Computed values

compound & space group & system & measured & method & remark & result \\
\hline
SnGeSb4Te8 & - & sheet, -0.8% uniaxial strain in its plane, at right angles to a shortest lattice vector & - & DFT (PBE) & doubtful & EA 4.85 eV \\
Cr3MnNi2B4 & Cmcm & - & - & DFT (PBE) & - & E_form -0.37 eV atom⁻¹ \\
Ta2W3CN4 & P3m1 & - & - & DFT (PBE) & - & volumetric mass density 15.29 g/cc; average nearest-neighbor distance ⟨dNN⟩ 2.202 angstrom; lattice parameter a 2.922 angstrom; length of lattice vector c 14.41 angstrom; W-site bond length averaged over the 6 nearest neighbours 2.201 angstrom \\
CdCuAl4O8 & F-43m, No. 216 & +1% equibiaxial strain in (001) & - & DFT (PBE) & - & atomic volume 10.4 Å³/atom \\
BaSnGe3O9 & P-6c2 & at 8 GPa & - & HSE06@PBE & - & calculated Eg^dir 5.349 eV \\
Hg2TeS & P4/mmm, No. 123 & P = 1 GPa & - & DFT (PBEsol) & - & lattice parameter a 4.068 angstrom; length of lattice vector c 5.718 angstrom; volumetric mass density 9.842 g/cc; average nearest-neighbor distance ⟨dNN⟩ 2.859 angstrom; Hg-site bond length averaged over the 6 nearest neighbours 2.871 angstrom \\
GaAl2As3 & Imm2, No. 44 & - & - & GFN1-xTB (tight binding) & - & atomic volume 22.4 Å³/atom \\
MoWS2Se2 & P3m1, No. 156 & - & MoWS2Se2 (alloy, P63/mmc): optical gap = 1.74 eV (nanostructure, UV-Vis absorbance) & PBE+D3(BJ) & - & calculated Eg^dir 1.433 eV \\
Zn4Se3Te & Pmm2 & - & - & DFT (LDA) & - & θD^el 269.0 K \\
NaAuRe2O8 & I-4, No. 82 & - & - & DFT (r2SCAN) & - & atomic volume 13.9 Å³/atom \\
Ba2LaNbO6 & P4/mmm & at 7.5 GPa & - & DFT (r2SCAN) & - & lattice parameter a 4.288 angstrom; length of lattice vector c 8.588 angstrom; volumetric mass density 6.337 g/cc; average nearest-neighbor distance ⟨dNN⟩ 2.243 angstrom; La-site bond length averaged over the 6 nearest neighbours 2.232 angstrom \\
Ba2ZrTiO6 & P4/mmm, No. 123 & +4.5% shear, axes [001] and [110] & - & rigid-ion Morse (force field) & - & strain energy 8.831 meV atom⁻¹; shearing stress (τ) 4.579 GPa \\
MgCdTe2 & P3m1, No. 156 & +0.75% equibiaxial strain in (0001) & - & WC & - & effective mass of electrons 0.11 m_0 \\
HfW2CN2 & P3m1, No. 156 & - & - & optB88-vdW & - & atomic volume 10.8 Å³/atom \\
Ba2ScTaO6 & P4/mmm, No. 123 & with the lattice vectors of Ba2AlTaO6 & - & DFT (PBE) & - & average nearest-neighbor distance ⟨dNN⟩ 2.135 angstrom; Sc-site bond length averaged over the 6 nearest neighbours 2.049 angstrom \\
Ga2SeS & P3m1, No. 156 & -1% [1-100] uniaxial strain & - & HSE06@PBE & - & calculated Eg^dir 1.974 eV \\